DFT results

We ran GGA-PBEsol on TiHfNiAu (P4mm) and found that its calculated band gap is 0.00 eV.

We ran r²SCAN0 on Al5P2As3 (Imm2) and found that its calculated band gap is 2.97 eV.

When Zn3Se2S (Cmc21) is calculated with MS2, the calculated band gap is 1.99 eV.

When Co3NiSi8 (Pm-3m) (+3% isotropic strain within the (110) plane) is calculated with HSE06, the calculated band gap is 0.00 eV.

We ran PBEsol+SOC on MgMoRuIr (F-43m) and found that its calculated band gap is 0.00 eV.

When NaRbBi2Se4 (C2) is calculated with M06-HF, the calculated band gap is 6.58 eV.

We ran HSE06 on Li2LaInO4 (I-42m) and found that its calculated band gap is 4.70 eV.

When TiTa2 (I4/mmm) (with the lattice vectors of TiV2) is calculated with r²SCAN, the calculated band gap is 0.00 eV.

We ran HSE06 on Na2LaBiS4 (P2/m) and found that its calculated band gap is 2.54 eV.

When rhombohedral Se (R-3) (external pressure of 6 GPa) is calculated with HSE06+D3, the calculated band gap is 1.71 eV. When Se (rhombohedral (Se6 rings), R-3) at ambient pressure is measured, the band gap is 1.9 eV.

We ran HSE06 on Ru2PtAg (Pmmm) and found that its calculated band gap is 0.00 eV.

When ZrNbTi2Ge2 (I4mm) is calculated with HSE06, the calculated band gap is 0.00 eV.

We ran HSE06 on BAl2N3 (Cc) (ε_biax = +2% in the (100) plane, all other strains zero) and found that its calculated band gap is 4.14 eV.

When HfTi2S5Se (P3m1) (on the lattice of HfZr2S5Se) is calculated with r²SCAN+D3(BJ), the calculated band gap is 0.26 eV.

We ran MS1 on CaCuP (P6_3/mmc) and found that its calculated band gap is 0.00 eV. As measured, CaCuP (hexagonal, planar Cu-P sheets, P63/mmc) has a band gap of 0.9 eV (film, optical transmission and reflection).

We ran HSE06 on WN2 (P-6m2) (-1.2% isotropic strain within the (10-10) plane) and found that its calculated band gap is 1.59 eV.